Simulation summary

Compound & Space group & System & Functional & Remark & Result & measured \\
\hline
MnIn & P4/mmm & - & PBEsol & - & lowest optical phonon at the zone centre (negative if imaginary) 164.9 cm⁻¹ & - \\
monoclinic AuGeAs$_2$ & C2/m, #12 & - & r2SCAN & - & lowest optical phonon at the zone centre (negative if imaginary) 48.07 cm⁻¹ & - \\
monoclinic In$_3$GaAs$_3$Sb & Pm, #6 & +1.5% [001] uniaxial strain, lateral dimensions fixed & PBEsol & - & lowest optical phonon at the zone centre (negative if imaginary) 32.32 cm⁻¹ & - \\
tetragonal HfPd$_2$Si$_2$ (hafnium palladium silicide) & I4/mmm, #139 & - & PET-OMAD-S (machine-learned potential) & - & lowest optical phonon at the zone centre (negative if imaginary) 100.0 cm⁻¹ & - \\
rhombohedral Hf$_2$InN (hafnium indium nitride) & R-3m, #166 & - & HSE12s & - & lowest optical phonon at the zone centre (negative if imaginary) 84.93 cm⁻¹ & - \\
trigonal Ti$_3$S$_4$Se$_2$ & P3m1, #156 & fixed Ge$_3$S$_4$Se$_2$ cell & r2SCAN+rVV10 & - & lowest optical phonon at the zone centre (negative if imaginary) 23.17 cm⁻¹ & - \\
Cd3ZnSe3Te & Cm & at 1.5 GPa & Stillinger-Weber (force field) & - & lowest optical phonon at the zone centre (negative if imaginary) 65.78 cm⁻¹ & - \\
D022 TaNi$_3$ & I4/mmm, #139 & (001) plane strained biaxially by -1.2% & r2SCAN & - & lowest optical phonon at the zone centre (negative if imaginary) 162.4 cm⁻¹ & - \\
orthorhombic InGaS$_3$ (indium gallium sulfide) & Cmc2$_1$, #36 & -2% axial strain in the [100] direction & HSE06+D3(BJ) & - & lowest optical phonon at the zone centre (negative if imaginary) 43.74 cm⁻¹ & - \\
triclinic In$_2$AlGaB$_2$As$_6$ & P1, #1 & - & PET-OMat-S (machine-learned potential) & - & lowest optical phonon at the zone centre (negative if imaginary) 58.96 cm⁻¹ & - \\
tetragonal TiMo$_2$CN$_2$ & I4mm, #107 & - & PET-OMAD-S (machine-learned potential) & - & lowest optical phonon at the zone centre (negative if imaginary) 39.83 cm⁻¹ & - \\
monoclinic Zr-Au-Fe-Co compound Zr$_3$Au$_6$Fe$_2$Co & C2/m, #12 & - & HSE06 & - & lowest optical phonon at the zone centre (negative if imaginary) 50.64 cm⁻¹ & - \\
monoclinic Ba$_2$MgAgAu$_4$Zn$_4$ & C2/m, #12 & - & r2SCAN & - & lowest optical phonon at the zone centre (negative if imaginary) 43.01 cm⁻¹ & - \\
rhombohedral Ag$_6$TeSe$_6$ & R-3m, #166 & - & HSE06 & - & lowest optical phonon at the zone centre (negative if imaginary) 21.80 cm⁻¹ & - \\
1T-VS$_2$ & P-3m1, #164 & +2.4% axial strain in the [11-20] direction & r2SCAN+D3(BJ) & - & lowest optical phonon at the zone centre (negative if imaginary) 97.94 cm⁻¹ & - \\
orthorhombic GaAl$_4$PAs$_4$ & Imm2, #44 & at 6 GPa & PBEsol & - & lowest optical phonon at the zone centre (negative if imaginary) 68.18 cm⁻¹ & - \\
rhombohedral CdMn$_2$TiO$_6$ (cadmium manganese titanium oxide) & R3, #146 & fixed CdMn$_2$SnO$_6$ cell & PBEsol & - & lowest optical phonon at the zone centre (negative if imaginary) 104.4 cm⁻¹ & - \\
TiTa4 & R-3m & -2.4% biaxial strain in the (0001) plane & PBEsol & - & lowest optical phonon at the zone centre (negative if imaginary) 98.69 cm⁻¹ & - \\
tetragonal ZnO (zinc oxide) & I4/m, #87 & - & PBEsol & - & lowest optical phonon at the zone centre (negative if imaginary) 70.30 cm⁻¹; mean lattice thermal conductivity at 300 K 11.93 W/(m K); lattice thermal conductivity across the c axis at 300 K 10.33 W/(m K); lattice thermal conductivity along the c axis at 300 K 15.14 W/(m K); mean lattice thermal conductivity at 300 K with a single isotope of each element 12.33 W/(m K) & ZnO (P63mc): thermal conductivity 60 W/(m K) (ceramic, 298 K, 0.5% porosity), thermal conductivity 42 W/(m K) (in the basal plane, 295 K, time-domain thermoreflectance), thermal conductivity 54 W/(m K) (single crystal, along c, 300 K) \\
NaCl-type InP & - & -0.75% axial strain in the [111] direction & HSE06 & - & lowest optical phonon at the zone centre (negative if imaginary) 153.1 cm⁻¹ & - \\
orthorhombic Ca$_2$MgPAs & Cmc2$_1$, #36 & - & r2SCAN & - & lowest optical phonon at the zone centre (negative if imaginary) 99.98 cm⁻¹; mean lattice thermal conductivity at 300 K 3.543 W/(m K); mean lattice thermal conductivity at 300 K with a single isotope of each element 3.580 W/(m K) & - \\
monoclinic Be$_3$ZnSeTe$_3$ & Pm, #6 & - & PBEsol & - & lowest optical phonon at the zone centre (negative if imaginary) 53.42 cm⁻¹ & - \\
A15 Cr$_3$Si & - & (111) plane strained biaxially by -1% & r2SCAN & - & lowest optical phonon at the zone centre (negative if imaginary) 224.3 cm⁻¹ & - \\
Li2LaAlO4 & I-42m & +1.6% biaxial strain in the (110) plane & r2SCAN & - & lowest optical phonon at the zone centre (negative if imaginary) 166.1 cm⁻¹; mean electronic relative permittivity 3.524; long-wavelength refractive index (mean over directions) 1.877 & - \\
rutile GeO2 & P42/mnm & +2% uniaxial strain along [110], other dimensions held & r2SCAN & - & lowest optical phonon at the zone centre (negative if imaginary) 173.1 cm⁻¹; mean electronic relative permittivity 4.069; long-wavelength refractive index (mean over directions) 2.017 & unstrained GeO2 (P42/mnm): electronic permittivity 4.4 (along c); unstrained GeO2 (tetragonal, rutile, P42/mnm): refractive index 2.05 \\
InSnSb & P63mc & +2.4% uniaxial strain along [0001] & PET-OMAD-S (machine-learned potential) & - & lowest optical phonon at the zone centre (negative if imaginary) 46.05 cm⁻¹ & - \\
L10 AuCu & P4/mmm, #123 & - & HSE06 & - & lowest optical phonon at the zone centre (negative if imaginary) 128.5 cm⁻¹ & - \\
hexagonal ZrNbN$_2$ (zirconium niobium nitride) & P-6, #174 & - & PBEsol & - & lowest optical phonon at the zone centre (negative if imaginary) 184.8 cm⁻¹; resistivity from phonons at 300 K (in the basal plane) 105.1 μΩ cm; resistivity from phonons at 300 K (along c) 54.16 μΩ cm; electron-phonon coupling constant λ 0.470; electrons' mean free path at 300 K 3.292 nm & - \\
trigonal ZnCd$_5$S$_2$Te$_4$ & P3m1, #156 & - & PBEsol & - & lowest optical phonon at the zone centre (negative if imaginary) 18.49 cm⁻¹; mean lattice thermal conductivity at 300 K 2.875 W/(m K); lattice thermal conductivity across the c axis at 300 K 3.242 W/(m K); mean lattice thermal conductivity at 300 K with a single isotope of each element 2.914 W/(m K) & - \\
Fr2NaH3 & I4/mmm & - & LDA+SOC & - & lowest optical phonon at the zone centre (negative if imaginary) -280.9 cm⁻¹ & - \\
monoclinic InSe (indium selenide) & C2/m, #12 & (100) plane strained biaxially by -1.5% & r2SCAN+D3(BJ) & doubtful: it relaxed to a cell whose proportions differ from the given one's by over 8% & lowest optical phonon at the zone centre (negative if imaginary) 60.28 cm⁻¹ & - \\
orthorhombic Zr-Rh-Pd-Cu compound ZrRhPdCu & Pmmm, #47 & - & r2SCAN & - & lowest optical phonon at the zone centre (negative if imaginary) 140.1 cm⁻¹ & - \\